Ta2Mo3 (C2/m) | r²SCAN | computed E<sub>gap</sub> 0.00 eV
K<sub>4</sub>LiCuAsBi (Cm, #8) | GGA-PBEsol | electron effective mass 0.18 m0
CsCl-type IrAl, -0.75% uniaxial deformation along [001] | PET-OMAD-S (machine-learned potential) | V/N 13.3 Å³/atom
In2BN3 (P3m1) | r²SCAN | V/N 12.4 Å³/atom
Ta<sub>2</sub>Pt<sub>3</sub> (Immm, #71) | GGA-PBEsol | formation enthalpy -0.71 eV per atom
LuAlB<sub>2</sub>O<sub>6</sub> (R-3, #148) | WC (remark: doubtful) | hole effective mass (harmonic mean over directions) 2.194 m0
Zr<sub>3</sub>CuP (Cmcm, #63) | GGA-PBEsol | crystallographic density D<sub>x</sub> 6.445 g/cm³ | average nearest-neighbor distance 2.552 Å | lattice constant a 3.681 Å | unit-cell parameter b 10.85 Å | length of lattice vector c 9.504 Å | average P-site bond length (6 nearest neighbors) 2.516 Å
TaNbPd<sub>6</sub> (P-6m2, #187) | PET-OMat-S (machine-learned potential) | formation enthalpy -0.43 eV per atom
TaWCo<sub>4</sub> (P-3m1, #164) | GGA-PBEsol | electronic density of states near the Fermi level (within about 0.4 eV) 1.462 states/eV per atom | G<sub>VRH</sub> 130.5 GPa | elastic stiffness constant C<sub>11</sub> 513.1 GPa | elastic stiffness constant C<sub>12</sub> 199.3 GPa | elastic stiffness constant C<sub>13</sub> 182.3 GPa | elastic stiffness constant C<sub>33</sub> 508.1 GPa
HfZrIr<sub>2</sub>Co<sub>2</sub>In<sub>2</sub> (P-4m2, #115) | r²SCAN | formation enthalpy -0.56 eV per atom
CoFe3N4 (Pmm2) | MS1 (remark: doubtful: it includes the strain energy of another functional's geometry) | energy difference ΔE with respect to the Pc ordered configuration -0.211 meV/atom
CaCu<sub>3</sub>O<sub>4</sub> (Cmmm, #65) | optB88-vdW | electronic density of states near the Fermi level (within about 0.2 eV) 0.297 states/eV per atom | spin polarization P close to the Fermi level -0.46 % | largest atomic spin magnetic moment 0.214 Bohr magnetons
Fe<sub>5</sub>Co<sub>3</sub>PtNi (P4mm, #99), -0.5% uniaxial deformation along [110] | GGA-PBEsol | mean strain normal to the load axis 0.184 %
LiAs<sub>3</sub>O<sub>8</sub> (C2/m, #12), (001) in-plane biaxial strain of +3% | r²SCAN | lattice constant a 8.133 Å | unit-cell parameter b 5.444 Å | length of lattice vector c 6.556 Å | crystallographic density D<sub>x</sub> 4.129 g/cm³ | average nearest-neighbor distance 1.732 Å | shortest bond length from O to its first coordination sphere 1.624 Å
NbAl<sub>8</sub> (I4/mmm, #139) | r²SCAN | crystallographic density D<sub>x</sub> 3.545 g/cm³ | average nearest-neighbor distance 2.784 Å | lattice constant a 8.720 Å | length of lattice vector c 3.803 Å | average Nb-site bond length (12 nearest neighbors) 2.814 Å
SrCaNI (P-3m1, #164) | HSE | formation enthalpy -1.22 eV per atom
Ti2MnRh2PdGa2 (P-4m2) | PET-OMat-S (machine-learned potential) | formation enthalpy -0.70 eV per atom
CuFeBi (P4/nmm, #129), +1.6% uniaxial deformation along [001] | vdW-DF-C09 | net spin moment 0.81 μ_B/atom
Cu<sub>7</sub>Cd (Fm-3m, #225), pressurized to 10 GPa | GFN1-xTB (tight binding) | V/N 13.0 Å³/atom
Gd<sub>3</sub>Co<sub>2</sub>Zn (P4/mmm, #123), at the lattice parameters of Lu<sub>3</sub>Co<sub>2</sub>Zn | PBEsol+DMFT (remark: 4f levels left out) | computed E<sub>gap</sub> 0.00 eV
Zn<sub>5</sub>OTe<sub>4</sub> (I-4, #82) | evGW0@r2SCAN | computed direct band gap 1.661 eV | median optical transition energy 5.343 eV
nitrogen (N) (P2<sub>1</sub>, #4), pressurized to 3 GPa | HSE06+D3 | V/N 15.7 Å³/atom
Cd<sub>5</sub>SeTe<sub>4</sub> (I-4, #82) | GLLB-SC | computed E<sub>gap</sub> 1.40 eV [expt.: Cd5SeTe4 (alloy, F-43m): band gap 1.43 eV (photoluminescence)]
Rb<sub>2</sub>K<sub>2</sub>ZnP<sub>2</sub> (R-3m, #166), +1.2% uniaxial deformation along [1-100] | GGA-PBEsol | V/N 35.4 Å³/atom